trirutile MgTa2O6: theory against experiment

Band gap. Calculations give 2.83 eV with BLYP, 4.46 eV with HSE06, corrected for spin-orbit coupling, 3.40 eV with r2SCAN, 5.19 eV with DD-r²SCANH with spin-orbit coupling, 4.13 eV with mBJ, 2.82 eV with WC, 2.95 eV with rev-vdW-DF2, 3.30 eV with SCAN, 5.55 eV with DD-RSH-CAM with spin-orbit coupling, 3.00 eV with revPBE+D3, 2.96 eV with optB88-vdW, 4.52 eV with HSE06+D3, 2.89 eV with PBE and 4.44 eV with HSE06. In the lab it is 4.28 eV (optical gap, at an unstated temperature, from the absorption edge in transmission, on a single crystal).

Lattice constant a. Calculations give 4.728 Å with PBEsol, 4.741 Å with revPBE+D3, 4.683 Å with LDA, 4.723 Å with HSE06, 4.712 Å with r²SCANh, 4.774 Å with PBE, 4.742 Å with PBE+D3, 4.724 Å with r2SCAN, 4.696 Å with r²SCAN0, 4.804 Å with revPBE, 4.758 Å with B3LYP, 4.714 Å with r²SCAN+D4, 4.722 Å with PBE0 and 4.71 Å with r²SCAN+rVV10. Experiment gives 4.719 Å (trirutile), 4.71 Å (tetragonal, FeTa2O6 type), 4.719 Å (polycrystal, X-ray diffraction) and 4.713 Å (trirutile).

Bulk modulus. Calculations give 200 GPa with r²SCAN+rVV10 and 195 GPa with r2SCAN. Measurements give 205.8 GPa (powder, high-pressure synchrotron X-ray diffraction).

Lattice constant c. Calculations give 9.185 Å with HSE06, 9.191 Å with r2SCAN, 9.187 Å with PBE0, 9.217 Å with revPBE+D3, 9.174 Å with r²SCAN+D3, 9.139 Å with HSE06+D3, 9.177 Å with r²SCAN+rVV10, 9.306 Å with RPBE, 9.103 Å with LDA, 9.181 Å with PBEsol, 9.253 Å with PBE, 9.316 Å with BLYP, 9.293 Å with revPBE and 9.156 Å with r²SCAN0. Experiment gives 9.187 Å (trirutile).

Static dielectric constant. Calculations give 35.4 with PBE, 33 with B3LYP, 30.6 with HSE06, 30.3 with r²SCANh, 31.3 with r2SCAN, 28.4 with HSE06+D3, 28.7 with HSEsol, 31.92 with PBEsol, 29.8 with LDA, 33.3 with revPBE+D3, 30.6 with PBE0, 37.6 with BLYP, 30.5 with r²SCAN+D3 and 30.7 with r²SCAN+D4. Measurements give 28 (powder, microwave dielectric measurement).

Volume. Calculations give 11.38 Å³/atom with PBE0, 11.54 Å³/atom with PET-OMat-S+D3(BJ) (machine-learned potential), 11.77 Å³/atom with MACE-MPA-0 (machine-learned potential), 11.4 Å³/atom with r2SCAN, 11.38 Å³/atom with HSE06, 11.98 Å³/atom with RPBE, 11.62 Å³/atom with TPSS, 11.76 Å³/atom with SevenNet-l3i5 (machine-learned potential), 11.51 Å³/atom with revPBE+D3, 11.09 Å³/atom with LDA, 11.39 Å³/atom with r²SCAN+SOC, 11.72 Å³/atom with PBE, 11.4 Å³/atom with PBEsol and 11.18 Å³/atom with HSEsol. Experiment gives 11.38 Å³/atom (diffraction).